Compound & Space group & System & Functional & Remark & Result & experiment \\
\hline
Sr6ZrO8 & No. 225 & - & LDA & doubtful: it includes the strain energy of another functional's geometry & energy of formation -3.29 eV per atom & - \\
Ge2S3 & No. 12 & - & r2SCAN+rVV10 & - & mean distance from the Ge site to its 6 nearest neighbours 2.512 Å & - \\
CdHg5Se2Te4 & No. 8 & at 2 GPa & sX-LDA & - & calculated band gap 0.00 eV & - \\
BaPt4In & F-43m & - & optB86b-vdW & - & energy of formation -0.57 eV per atom & - \\
hexagonal La2O3 & - & -1% uniaxial strain along [1-100] & PBEsol & without LO-TO splitting & top optical phonon 439 cm⁻¹ & unstrained La2O3 (P-3m1): highest zone-centre phonon 408 cm⁻¹ (single crystal, Raman spectroscopy) \\
CaPd7 & No. 225 & - & PBEsol & - & Poisson's ratio (Hill average) 0.358; longitudinal speed of sound in a polycrystal 4.626 km/s; transverse speed of sound in a polycrystal 2.173 km/s; elastic Debye temperature 293.0 K & - \\
SnGe2S6 & C2/c & - & PBEsol & without LO-TO splitting & top optical phonon 410 cm⁻¹ & - \\
HP3-SiS2 & - & +1.6% biaxial strain in the (001) plane & HSE06 & - & calculated smallest direct gap 4.434 eV & - \\
MnP-type NiSi & Pnma & -2% uniaxial strain along [100] & r2SCAN & - & density of states within about 0.2 eV of the Fermi level 0.231 states/eV per atom; energy relative to the unstrained cell 2.595 meV/atom; uniaxial stress, positive in tension -3.512 GPa & - \\
ordered Sr1.5Ca0.5Bi3 & No. 5 & - & PBEsol & - & longitudinal speed of sound in a polycrystal 2.835 km/s; transverse speed of sound in a polycrystal 1.494 km/s; elastic Debye temperature 154.0 K & - \\
MgGa2Te4 & I-4 & - & r2SCAN & - & volume 32.7 Å³ per atom & - \\
CuSiSbS & No. 160 & - & PET-OMAD-S (machine-learned potential) & - & shear modulus (Hill average) 30.01 GPa; Young's modulus (Hill average) 78.21 GPa; elastic constant C11 119.6 GPa; elastic constant C12 45.55 GPa; elastic constant C13 32.36 GPa; elastic constant C33 135.6 GPa & - \\
ordered Cs0.5K0.5Cl0.5I0.5 & No. 160 & - & r2SCAN & - & mean electronic relative permittivity 2.545; long-wavelength refractive index (mean over directions) 1.595; birefringence (extraordinary less ordinary index) 0.002 & - \\
TaCo2B4 & Immm & - & HSE06 & without LO-TO splitting & top optical phonon 837 cm⁻¹ & - \\
CdAl2Se4 & No. 121 & on the lattice of CuAl2Se4 & r2SCAN & - & mean distance to the nearest neighbour 2.403 Å; mean distance from the Cd site to its 4 nearest neighbours 2.580 Å & - \\
ZrV2C & No. 194 & - & HSE12s+SOC & - & density of states within about 0.2 eV of the Fermi level 0.829 states/eV per atom & - \\
CdB2SiO6 & R-3 & - & PBEsol & - & bulk modulus 171 GPa & - \\
CsIrTe2 & No. 164 & - & optB86b-vdW & - & volume 30.9 Å³ per atom & - \\
BaZn2BiP & No. 22 & - & r2SCAN & - & volume 24.5 Å³ per atom & - \\
Rb5CuSbAs & R3m & - & r2SCAN & - & hole mass (harmonic mean over directions) 1.302 m_e & - \\
Sn2GeSi2 & R-3m & +1.6% biaxial strain in the (0001) plane & PET-MAD-S 1.6 (machine-learned potential) & - & energy relative to the unstrained cell 4.572 meV/atom; mean in-plane stress, positive in tension 1.740 GPa & - \\
ordered Mg0.25Hg0.125Zn0.625Se & No. 156 & - & r2SCAN & - & volume 24.4 Å³ per atom & - \\
NbP2 & No. 12 & +1% biaxial strain in the (001) plane, other dimensions held & SCAN+rVV10 & - & energy relative to the unstrained cell 3.379 meV/atom; mean in-plane stress, positive in tension 3.812 GPa & - \\
α-SnS & Pnma & -1.5% uniaxial strain along [010] & LDA & doubtful: it relaxed to a cell whose proportions differ from the given one's by over 8%; without LO-TO splitting & top optical phonon 272 cm⁻¹ & - \\